Calculated properties

crystal	symmetry	case	method	remark	result	experiment
Te2Ta2O9	Fdd2	in the Te2V2O9 lattice	PBE	-	orientationally averaged effective hole mass (harmonic average) 1.453 mₑ	-
ordered In0.5Sc0.5N	P3m1	-	vdW-DF	-	orientationally averaged effective hole mass (harmonic average) 1.049 mₑ	-
aurous chloride	-	sheet	SCAN	doubtful	orientationally averaged effective hole mass (harmonic average) 0.504 mₑ	-
ordered YSc0.5Al0.5N2	R3m	-	r²SCAN	-	orientationally averaged effective hole mass (harmonic average) 0.425 mₑ	-
MoSSe	P-6m2	biaxially strained by +1% in the (0001) plane	GLLB-SC	-	orientationally averaged effective hole mass (harmonic average) 0.729 mₑ	-
half-Heusler lithium zinc phosphide	-	-	r2SCAN+rVV10	-	orientationally averaged effective hole mass (harmonic average) 0.245 mₑ	-
CsBa2PI2	P-6m2	+1.12% shear strain between [0001] and [11-20]	LDA	-	orientationally averaged effective hole mass (harmonic average) 2.327 mₑ; strain-induced change in total energy 0.254 meV/atom; shear component of the stress tensor 0.182 GPa	-
InGaAlAs3	Cm	+1% uniaxial deformation along [001]	r²SCAN	-	orientationally averaged effective hole mass (harmonic average) 0.152 mₑ	-
AgCuHgI4	P222	-	GFN1-xTB (tight binding)	-	orientationally averaged effective hole mass (harmonic average) 1.568 mₑ; Voigt–Reuss–Hill shear modulus 8.65 GPa; polycrystalline Young's modulus (Hill) 22.24 GPa	-
AlB2N3	Cmc2_1	biaxially strained by -1.6% in the (010) plane	r²SCAN	doubtful	orientationally averaged effective hole mass (harmonic average) 1.130 mₑ	-
Cu2InAlO4	P-3m1	-	PBEsol	doubtful	orientationally averaged effective hole mass (harmonic average) 3.175 mₑ; C13 111.3 GPa; C33 449.8 GPa; Poisson's ratio νH in the Hill approximation 0.357; longitudinal acoustic velocity (polycrystalline average) 6.054 km/s	-
InGa4AlAs6	P3m1	-	PBEsol	doubtful: the gap is so narrow that the bands may be inverted	orientationally averaged effective hole mass (harmonic average) 0.088 mₑ	-
YSc2GaN4	P4/mmm	biaxially strained by -0.75% in the (001) plane	PBE	doubtful: the gap is so narrow that the bands may be inverted	orientationally averaged effective hole mass (harmonic average) 0.331 mₑ	-
strontium nickel tungstate	Fm-3m	in the Ba2NiWO6 lattice	mBJ	-	orientationally averaged effective hole mass (harmonic average) 0.770 mₑ; largest local magnetic moment (spin contribution) 1.821 μ_B	unstrained Sr2NiWO6 (tetragonal B-site ordered double perovskite, I4/m): ordered moment = 1.9 μB (for Ni, 1.5 K, neutron powder diffraction)
ordered Ba0.5Sr0.5TiO3	Fm-3m	biaxially strained by -1.2% in the (001) plane	PBEsol	doubtful	orientationally averaged effective hole mass (harmonic average) 1.132 mₑ	-
Zr4N4SO	Cm	-	SCAN	-	orientationally averaged effective hole mass (harmonic average) 0.783 mₑ	-
NiCdTi2O6	R3	on the lattice of NiZnTi2O6	PBEsol	doubtful	orientationally averaged effective hole mass (harmonic average) 2.709 mₑ	-
Rb2AgInCl6 double perovskite	-	-	mBJ	doubtful	orientationally averaged effective hole mass (harmonic average) 0.982 mₑ	-
CSn2SiO8	P3m1	-	r²SCAN	-	orientationally averaged effective hole mass (harmonic average) 3.743 mₑ	-
ordered Mg0.75Zn0.25S	C2/m	biaxially strained by -2.4% in the (010) plane	LDA	-	orientationally averaged effective hole mass (harmonic average) 0.630 mₑ	-
Cd2TeSe	Cm	+1.5% uniaxial strain along [010]	r²SCAN	-	orientationally averaged effective hole mass (harmonic average) 0.245 mₑ; strain-induced change in total energy 0.794 meV/atom; stress along the uniaxial loading direction (positive for tension) 0.587 GPa	-
K2AgSb	Cmcm	-	mBJ	-	orientationally averaged effective hole mass (harmonic average) 2.113 mₑ	-
ordered In0.5Ga0.5S0.375Se0.625	P3m1	+6.75% [1-100]/[0001] shear strain	PBE+D3	doubtful: the cell's symmetry or starting geometry may have kept it from a lower structure	orientationally averaged effective hole mass (harmonic average) 0.374 mₑ	-
InAlSe2	Cm	-1% uniaxial strain along [100]	PBE+D3(BJ)	-	orientationally averaged effective hole mass (harmonic average) 0.342 mₑ; strain-induced change in total energy 0.480 meV/atom; stress along the uniaxial loading direction (positive for tension) -0.621 GPa	-
ordered Hf0.25Zr0.75S2	P-43m	-	r2SCAN+rVV10	doubtful	orientationally averaged effective hole mass (harmonic average) 0.889 mₑ	-
Si2GeN4	P2_1/m	-2% uniaxial deformation along [010]	PBE	doubtful	orientationally averaged effective hole mass (harmonic average) 1.165 mₑ	-
Ba3HfTi2O9	Amm2	+2.4% uniaxial deformation along [001]	optB88-vdW	doubtful	orientationally averaged effective hole mass (harmonic average) 1.287 mₑ	-
CsLaNb2O7	P4/mmm	+2% uniaxial deformation along [100]	PBE	doubtful	orientationally averaged effective hole mass (harmonic average) 1.639 mₑ	-
Li2NbVF6	R3	+3.38% shear strain between [0001] and [11-20]	LDA	doubtful	orientationally averaged effective hole mass (harmonic average) 2.883 mₑ; strain-induced change in total energy 1.610 meV/atom; shear component of the stress tensor 1.531 GPa	-
cubic perovskite lead metastannate	Pm-3m	-	mBJ	doubtful	orientationally averaged effective hole mass (harmonic average) 1.671 mₑ	-
ordered Mg0.875Zn0.125O	P2/m	+3.6% [100]/[010] shear strain	r²SCAN	doubtful	orientationally averaged effective hole mass (harmonic average) 2.311 mₑ	-
Zr3Ge3N8	R3	-2% biaxial strain in the (0001) plane	r²SCAN	doubtful	orientationally averaged effective hole mass (harmonic average) 2.526 mₑ	-